Task: estimate the r2SCAN+SOC result for the orthorhombic platinum silicide(010) surface (3.6 Å thick layer) (remark: doubtful).
Answer: DOS within ~0.4 eV of EF 0.513 states/eV per atom

Task: estimate the PBEsol result for Pb_In (site 1 of 3) in As6In7P (R3) (site fraction 1/14).
Answer: substitution energy E_sub 1.20 eV

Task: estimate the LDA result for Al5Ni2 (C2/m).
Answer: DOS within ~0.2 eV of EF 0.358 states/eV per atom

Q: What does PBE give for the hR3-calcium disilicide(10-11) surface (9.7 Å thick layer) (remark: doubtful: it includes the strain energy of another functional's geometry)?
A: The specific surface energy is 0.94 J m-2.

Q: What does HSE06@PBE give for zinc-blende Si0.5Ge0.5?
A: The theoretical Eg (direct) is 2.044 eV.

Q: What does SevenNet-l3i5 (machine-learned potential) give for Al3InN2P2 (R3m)?
A: The Voigt–Reuss–Hill shear modulus is 30.47 GPa, the VRH Young's modulus is 82.02 GPa, the elastic stiffness coefficient c11 is 122.1 GPa, the elastic stiffness coefficient c12 is 59.78 GPa, the elastic stiffness coefficient c13 is 66.85 GPa and the elastic stiffness coefficient c33 is 185.8 GPa.

In experiments on Fe0.75Pt0.25 (alloy, Fm-3m), the saturation moment per atom is 2.2 μB (magnetization).
Task: estimate the LDA (VWN) result for L12 Fe3Pt (Pm-3m).
Answer: magnetic moment per atom 1.85 μB per atom

Task: estimate the MACE-MPA-0 (machine-learned potential) result for AlAsInP (R3m).
Answer: V/N 24.7 Å³/atom